First-principles data

AlGa2As3 (P3m1), (11-20) surface, 6.0 Å film by DFT-r2SCAN → γ_surf 0.81 J m-2
ordered W0.5Mo0.5Se0.5S0.5Te (P3m1), As_Se center, 1 in every 4 substituted by rev-vdW-DF2 → computed max. energy gap near EF 0.201 eV, computed highest occupied to lowest unoccupied eigenvalue gap 0.000 eV
Pd, (001) surface slab, approx. thickness 10 Å, Co instead of the outermost Pd by DFT-PBEsol → net spin moment 1.00 μ_B/atom
GaInO3 (R32) by PBE0@PBE → computed bandgap 3.92 eV [measured: GaInO3 (β-Ga2O3 type, C2/m): band gap 3.3 eV (approximate)]
ordered Hg0.5Zn0.5Te (R3m), (11-20)-oriented surface, film 9.1 angstroms in thickness by DFT-PBE → γ_surf 0.13 J m-2
ordered W0.5Mo0.5S2 (Pmmn) by r²SCAN+rVV10 (remark: doubtful) → electron effective mass 0.69 m0
ordered Ge0.25Si0.75 (P-6m2), P_Si center (site 1 of 3), 1 in every 24 substituted by DFT (LDA) (remark: doubtful: it includes the strain energy of another functional's geometry) → energy of substitution 0.12 eV
Mo1 Se1 Te1 (P-3m1), two-dimensional crystal, 3L by DFT (LDA) → computed bandgap 0.49 eV
trigonal Te, (0001)-oriented surface, film 11.9 angstroms in thickness by DFT-PBEsol → EA 5.02 eV [measured: Te (P3121): electron affinity 4.6 eV]
Hg2 Si2 Sr1 (Imm2), Al_Si center (5-fold site), -1.2% biaxial strain in the (001) plane (indexed on the ordered cell), 7.14% Al doping by DFT-PBE → cell parameter a 4.013 Å, b-axis lattice constant 5.168 Å, lattice parameter c 11.42 Å, mean dopant–neighbour distance over the 5 closest atoms 2.637 Å, lattice volume change on a per-atom basis 0.663 %
Au1 In2 (Fm-3m), (111)-oriented surface, film 11.3 angstroms in thickness by DFT-PBEsol → N(E) within ~0.2 eV of EF 0.483 states/eV per atom
GeTiO4 (Cmmm), (100) surface, 9.7 Å film by DFT-PBE → ionization potential (IP) 7.44 eV
C3 Ge2 Si5 (C2), (100)-oriented surface, film 15.3 angstroms in thickness by DFT-HSE06 (remark: doubtful: the cells may differ in a second way, such as a distortion that only some of them made, so their differences needn't come from the stated change) → ionization potential (IP) 4.97 eV
Nb1 O8 Ru2 Ti1 (Cmm2), neutral Nb_Ru center (site 1 of 2), relative to the pure elements, supercell of 24 atoms by DFT-PBEsol → energy of formation -5.09 eV
jadeite (NaAlSi2O6) (C2/c) by DFT-PBE → heat of formation -2.73 eV per atom [measured: formation enthalpy -3030 kJ/mol (powder, 298.15 K, evaluated HF and molten-salt solution calorimetry)]
As1 Cu1 Si1 Zr1 (P4/nmm), (100)-oriented surface, film 7.3 angstroms in thickness by RPBE → N(E) within ~0.2 eV of EF 0.504 states/eV per atom
Mn (Fm-3m) by DFT-PBEsol → N(E) within ~0.4 eV of EF 1.431 states/eV per atom, shear modulus (VRH average) 140.0 GPa, Young's modulus (Voigt–Reuss–Hill average) 365.1 GPa, C11 431.1 GPa, C12 250.7 GPa, C44 187.9 GPa [measured: Mn (I-43m): shear modulus 79.43 GPa, Young's modulus 201.6 GPa (298 K)]
Ni1 Sn2 Zn1, (10-10) surface slab, approx. thickness 7 Å, In instead of the outermost Sn by MS2 → WF 3.93 eV
Al2 B1 In1 P3 Sb1 (Pmm2) by DFT-PBEsol → V/N 20.9 Å3/atom
GeSc₂Te₄, Hg atom occupying a Sc lattice site in a sheet, 1 in every 8 substituted by DFT-PBEsol (remark: doubtful) → WF 5.39 eV
Zn2NCl (R3m) by DFT-HSE06 → computed bandgap 1.15 eV [measured: Zn2NCl (Pna21): band gap 3.21 eV]
Nb (Im-3m), (110) surface, 9.2 Å film by DFT-PBE (remark: doubtful: it includes the strain energy of another functional's geometry) → γ_surf 2.13 J m-2 [measured: Nb (Im-3m): mean surface energy 2.1 J/m² (high temperature, near melting point)]
La2 O6 S1 (C2/c) by AM05 (remark: doubtful: it includes the strain energy of another functional's geometry) → heat of formation -2.74 eV per atom
Hf2Zr3TaN6 (P3m1) by AM05 → N(E) within ~0.4 eV of EF 0.283 states/eV per atom
Cs4 H4 O16 S3 Se1 (P1) by SevenNet-0 (machine-learned potential) → enthalpy of mixing ΔH_mix from the P21/c end members CsHSO4 and CsHSeO4 1.487 meV per atom
Al2 Ta1 Ti1 (C2/m), neutral Ta_Al center (next to 4 Al, 4 Ta and 4 Ti), 36-site supercell by DFT (LDA) → N(E) within ~0.4 eV of EF 0.614 states/eV per atom
NbW3Se8 (Pmm2), Mo substituting for W (site 3 of 3), 1 in 6 by MACE-MPA-0 (machine-learned potential) (remark: doubtful: it includes the strain energy of another functional's geometry) → energy of substitution -0.32 eV
Cr1 Mn1 Te2 (P-3m1), (11-20)-oriented surface, film 4.2 angstroms in thickness by DFT-PBE → net spin moment 2.03 μ_B/atom
alpha-Ta, W_Ta center, 1 in every 32 substituted by revPBE (remark: doubtful: it includes the strain energy of another functional's geometry) → energy of substitution -0.20 eV
GeSb2Se2Te2 (R3m) by DFT-PBE (remark: doubtful: it includes the strain energy of another functional's geometry) → heat of formation -0.14 eV per atom
C1 Ge1 Si2 (Cm), (010)-oriented surface, film 5.2 angstroms in thickness by DFT-PBE → mean nearest-neighbor separation 2.007 Å, slab thickness d between the centres of the outermost atoms 4.635 Å, shortest nearest-neighbor distance 1.799 Å
Sn3Ge7 (Cm), Sb substituting for Sn (next to 2 Ge and 2 Sn), 16.7% Sb by DFT-PBE → N(E) within ~0.4 eV of EF 0.165 states/eV per atom